First-principles data

We ran PBE on IMgScTe₂ (space group P2/m, #10) and found that its volume is 31.3 Å³/atom.
We ran GFN1-xTB (tight binding) on GaIn₂P₃ (space group P3m1, #156) and found that its volume is 24.9 Å³/atom.
We ran LDA on MnP-type platinum monosilicide and found that its volume is 14.7 Å³/atom. In experiments on it, the volume is 14.79 Å³/atom (diffraction).
When NbO2 (space group Pbca) (-2% biaxial strain in the (001) plane) is calculated with MACE-MPA-0 (machine-learned potential), the volume is 11.1 Å³/atom. Experimentally, unstrained NbO2 (I41/a) has a volume of 11.69 Å³/atom (diffraction).
When C15 Cr₂Nb (space group Fd3̄m, #227) is calculated with PET-OMAD-S (machine-learned potential), the volume is 13.5 Å³/atom. Measurements on it find a volume of 14.13 Å³/atom (diffraction).
When CuNi (space group P6̄m2, #187) is calculated with EAM (force field), the volume is 11.5 Å³/atom.
We ran PBEsol on HfNbRu₄Si₄ (space group P4/mmm, #123) and found that its volume is 14.9 Å³/atom.
When AgMnO₇P₂ (space group P2₁, #4) is calculated with PBE+U, the volume is 12.8 Å³/atom.
When CoIrNi₂Si₈ (space group R3̄m, #166) (+2% uniaxial strain along [0001]) is calculated with GFN1-xTB (tight binding), the volume is 15.0 Å³/atom.
We ran PBE+rVV10L on BaHgPbSe3 (space group P-6) (at 4 GPa) and found that its volume is 30.2 Å³/atom.
We ran r2SCAN on Si₄TaZr (space group C2/m, #12) and found that its volume is 15.8 Å³/atom.
When wurtzite Si₀.₅Ge₀.₅ (space group P6₃mc, #186) is calculated with PBEsol, the volume is 21.4 Å³/atom.
When Ta6NbC7 (space group R-3m) (+1% biaxial strain in the (0001) plane) is calculated with PBEsol, the volume is 11.1 Å³/atom.
We ran PBE on AuO₂V (space group R3̄m, #166) (remark: doubtful) and found that its volume is 15.5 Å³/atom.
We ran PBEsol on 1T-lithium vanadium disulfide (remark: doubtful) and found that its volume is 14.2 Å³/atom. Experiment gives it a volume of 15.19 Å³/atom (diffraction).
When ordered W₀.₅Mo₀.₅S₁.₅Se₀.₅ (space group P3m1, #156) (at 3 GPa) is calculated with LDA, the volume is 16.8 Å³/atom.
When BaCCo₂N (space group Fmmm, #69) (-3% biaxial strain in the (001) plane) is calculated with PBE, the volume is 16.7 Å³/atom.
When F₈LuNi₂ (space group I4̄2m, #121) is calculated with PBE+U, the volume is 11.7 Å³/atom.
We ran PBEsol on MgSnN₂ (magnesium tin nitride) (space group P3m1, #156) and found that its volume is 14.0 Å³/atom.
We ran PET-OMat-S (machine-learned potential) on MoN₂Ti₂V (space group Imm2, #44) (+1% uniaxial strain along [010]) and found that its volume is 12.1 Å³/atom.
When Ti3MoSi2C6 (space group C2) (+1% biaxial strain in the (001) plane) is calculated with PBEsol, the volume is 12.1 Å³/atom.
When rocksalt caesium fluoride (+3% biaxial strain in the (001) plane) is calculated with PBE, the volume is 29.8 Å³/atom. When unstrained CsF (Fm-3m) is measured, the volume is 27.11 Å³/atom (diffraction).
When Cr3Si-type Nb₃Sb (-1% biaxial strain in the (111) plane) is calculated with r2SCAN, the volume is 18.2 Å³/atom. Experimentally, unstrained Nb3Sb (Pm-3n) has a volume of 18.24 Å³/atom (diffraction).
When HfO₆Si₂ (space group C222, #21) is calculated with MACE-MPA-0 (machine-learned potential), the volume is 17.1 Å³/atom.